{"compound": "CaIrO3", "space_group": "Cmcm", "method": "r²SCAN", "atomic volume [Å³/atom]": 11.4, "experiment": "volume 11.29 Å³/atom (2 K, diffraction)"}